In experiments on unstrained MoB2 (phase not stated), the Debye temperature is 534 K (calorimetric, low temperature, acoustic modes only convention, low-temperature heat capacity). At the PET-MAD-S 1.6 (machine-learned potential) level, MoB2 in P6/mmm (on the lattice of VB2) shows an elastic constant C44 of 259.3 GPa, a Poisson's ratio (Hill average) of 0.307, a longitudinal speed of sound in a polycrystal of 9.284 km/s, a transverse speed of sound in a polycrystal of 4.901 km/s and an elastic Debye temperature of 825.4 K.
Experimentally, VB2 (P6/mmm) has a Debye temperature of 693 K (calorimetric, low temperature, acoustic modes only convention, low-temperature heat capacity). According to PET-OMAD-S (machine-learned potential), hexagonal vanadium diboride has an elastic constant C44 of 234.8 GPa, a highest zone-centre vibration of the computed cell of 947.9 cm⁻¹, a Poisson's ratio (Hill average) of 0.176, a longitudinal speed of sound in a polycrystal of 10.65 km/s, a transverse speed of sound in a polycrystal of 6.683 km/s and an elastic Debye temperature of 1111 K.
At the PET-OMat-S (machine-learned potential) level, CHfZr2 in No. 194 shows an elastic constant C44 of 42.08 GPa, a Poisson's ratio (Hill average) of 0.276, a longitudinal speed of sound in a polycrystal of 4.774 km/s, a transverse speed of sound in a polycrystal of 2.655 km/s and an elastic Debye temperature of 332.9 K.
In experiments on BaAgBi (P63/mmc), the Debye temperature is 173 K (single crystal, calorimetric, low-temperature Cp/T fit with T^3 and T^5 terms). At the PET-OMAD-S (machine-learned potential) level, BaAgBi in P63/mmc shows an elastic constant C44 of 20.20 GPa, a Poisson's ratio (Hill average) of 0.239, a longitudinal speed of sound in a polycrystal of 2.899 km/s, a transverse speed of sound in a polycrystal of 1.698 km/s and an elastic Debye temperature of 176.4 K.
According to LDA, Heusler Ga2LiRh has an elastic constant C44 of 90.01 GPa and a Poisson's ratio (Hill average) of 0.355.
At the MACE-MPA-0 (machine-learned potential) level, Al2CuTi in No. 123 shows an elastic constant C44 of 105.1 GPa, a Poisson's ratio (Hill average) of 0.245, a longitudinal speed of sound in a polycrystal of 7.015 km/s, a transverse speed of sound in a polycrystal of 4.074 km/s and an elastic Debye temperature of 550.7 K.
According to PBEsol, L12 Pd3Ti has an elastic constant C44 of 127.2 GPa, a Poisson's ratio (Hill average) of 0.292, a longitudinal speed of sound in a polycrystal of 5.694 km/s, a transverse speed of sound in a polycrystal of 3.084 km/s and an elastic Debye temperature of 420.7 K.
According to PET-MAD-S 1.6 (machine-learned potential), HgGaO2 in P63/mmc has an elastic constant C44 of 7.85 GPa and a Poisson's ratio (Hill average) of 0.369.
At the PET-OMAD-S (machine-learned potential) level, defect chalcopyrite zinc gallium telluride shows an elastic constant C44 of 27.90 GPa, a highest zone-centre vibration of the computed cell of 212.8 cm⁻¹, a Poisson's ratio (Hill average) of 0.240, a longitudinal speed of sound in a polycrystal of 3.243 km/s, a transverse speed of sound in a polycrystal of 1.896 km/s and an elastic Debye temperature of 202.6 K.
At the PET-OMAD-S (machine-learned potential) level, chalcopyrite GaP0.5As0.5 shows an elastic constant C44 of 54.21 GPa, a Poisson's ratio (Hill average) of 0.256, a Vickers hardness (empirical estimate) of 6.239 GPa, a longitudinal speed of sound in a polycrystal of 5.140 km/s, a transverse speed of sound in a polycrystal of 2.943 km/s and an elastic Debye temperature of 350.9 K.
At the LDA level, MgNiP in F-43m shows an elastic constant C44 of 43.01 GPa, a Poisson's ratio (Hill average) of 0.339, a longitudinal speed of sound in a polycrystal of 6.403 km/s, a transverse speed of sound in a polycrystal of 3.164 km/s and an elastic Debye temperature of 440.9 K.
At the r²SCAN level, MgSc in No. 221 (at the lattice parameters of ScAg) shows an elastic constant C44 of 78.63 GPa, a Drude plasma energy (mean over directions) of 4.701 eV, a resistivity times mean free path, ρλ (mean over directions) of 9.425 10⁻¹⁶ Ω m² and a Poisson's ratio (Hill average) of 0.283.
According to PET-OMAD-S (machine-learned potential), CHfMoO in No. 156 has an elastic constant C44 of 60.60 GPa, a Poisson's ratio (Hill average) of 0.321, a longitudinal speed of sound in a polycrystal of 5.759 km/s, a transverse speed of sound in a polycrystal of 2.955 km/s and an elastic Debye temperature of 441.2 K.
According to PET-OMAD-S (machine-learned potential), GeSi3 in R3m has an elastic constant C44 of 42.75 GPa, a Poisson's ratio (Hill average) of 0.256, a Vickers hardness (empirical estimate) of 7.248 GPa, a longitudinal speed of sound in a polycrystal of 6.800 km/s, a transverse speed of sound in a polycrystal of 3.896 km/s and an elastic Debye temperature of 470.1 K.
According to PET-OMat-S (machine-learned potential), Ag2CuRu in No. 156 has an elastic constant C44 of 31.79 GPa, a Poisson's ratio (Hill average) of 0.348, a longitudinal speed of sound in a polycrystal of 4.417 km/s, a transverse speed of sound in a polycrystal of 2.132 km/s and an elastic Debye temperature of 287.8 K.
When Al2Cu (I4/mcm) at ambient pressure is measured, the Poisson's ratio is 0.34 (4.2 K, ultrasonic pulse-echo) and the Debye temperature is 402 K (single crystal, from elastic constants, pulse-echo-overlap elastic constants at 4.2 K). According to PET-OMAD-S (machine-learned potential), C16 Al2Cu (at 6 GPa) has an elastic constant C44 of 36.63 GPa, a Poisson's ratio (Hill average) of 0.353, a longitudinal speed of sound in a polycrystal of 6.263 km/s, a transverse speed of sound in a polycrystal of 2.988 km/s and an elastic Debye temperature of 417.9 K.